{"formula": "zinc-blende InP", "sg": "F-43m", "expt.": "volume = 25.27 Å³/atom (diffraction)", "xc": "SevenNet-l3i5 (machine-learned potential)", "volume per atom [A^3/atom]": 26.4}
{"formula": "monoclinic Hf₂ZrC₃", "sg": "P2/m, No. 10", "xc": "GGA-PBEsol", "volume per atom [A^3/atom]": 12.4}
{"formula": "tetragonal Ba₂ScNbO₆", "sg": "P4/mmm, No. 123", "xc": "GGA-PBEsol", "volume per atom [A^3/atom]": 13.8}
{"formula": "monoclinic Ta₂NbSe₂Te₄", "sg": "Cm, No. 8", "case": "-0.75% uniaxial strain along [001]", "xc": "PBE+D3(BJ)", "volume per atom [A^3/atom]": 23.4}
{"formula": "orthorhombic ordered BeSn₀.₅Si₀.₅N₂", "sg": "Ama2, No. 40", "xc": "AM05", "volume per atom [A^3/atom]": 9.7}
{"formula": "hexagonal ordered CaSe₀.₅Te₀.₅", "sg": "P6̄m2, No. 187", "xc": "optB88-vdW", "volume per atom [A^3/atom]": 29.3}
{"formula": "tetragonal Na₂CaOF₂", "sg": "P4/mmm, No. 123", "case": "+1% uniaxial strain along [001]", "xc": "GGA-PBE", "volume per atom [A^3/atom]": 17.1}
{"formula": "SC16 gallium(III) arsenide", "case": "at 1.5 GPa", "expt.": "GaAs (F-43m) at ambient pressure: volume = 22.59 Å³/atom (diffraction)", "xc": "PET-OMAD-S (machine-learned potential)", "volume per atom [A^3/atom]": 20.4}
{"formula": "NiCd4", "sg": "I4/mmm", "xc": "PET-OMat-S (machine-learned potential)", "volume per atom [A^3/atom]": 22.9}
{"formula": "rhombohedral NaTaN₂", "sg": "R3̄m, No. 166", "case": "+1.5% biaxial strain in the (0001) plane", "xc": "PET-OMat-S+D3(BJ) (machine-learned potential)", "volume per atom [A^3/atom]": 12.0}
{"formula": "trigonal TiPtS₄", "sg": "P3m1, No. 156", "xc": "MACE-MPA-0+D3(BJ) (machine-learned potential)", "volume per atom [A^3/atom]": 19.1}
{"formula": "ScCu2InO4", "sg": "C2/m", "case": "+3% uniaxial strain along [001]", "xc": "SevenNet-l3i5 (machine-learned potential)", "volume per atom [A^3/atom]": 13.8}
{"formula": "osbornite (titanium mononitride)", "case": "+0.5% uniaxial strain along [001]", "expt.": "unstrained TiN (Fm-3m): volume = 9.49 Å³/atom (diffraction)", "xc": "r2SCAN meta-GGA", "volume per atom [A^3/atom]": 9.6}
{"formula": "Cs6OCl4", "sg": "R-3c", "case": "-1% uniaxial strain along [0001]", "expt.": "unstrained Cs6OCl4 (R-3c): volume = 38.18 Å³/atom (diffraction)", "xc": "MACE-MPA-0 (machine-learned potential)", "volume per atom [A^3/atom]": 40.6}
{"formula": "AlCl3", "sg": "C2/m", "case": "+0.75% biaxial strain in the (001) plane", "expt.": "unstrained AlCl3 (C2/m): volume = 22.09 Å³/atom (diffraction)", "xc": "PBE+D3(BJ)", "volume per atom [A^3/atom]": 22.8}
{"formula": "monoclinic RuIrO₄", "sg": "P2₁/c, No. 14", "case": "-3% biaxial strain in the (001) plane", "xc": "r2SCAN meta-GGA", "volume per atom [A^3/atom]": 9.3}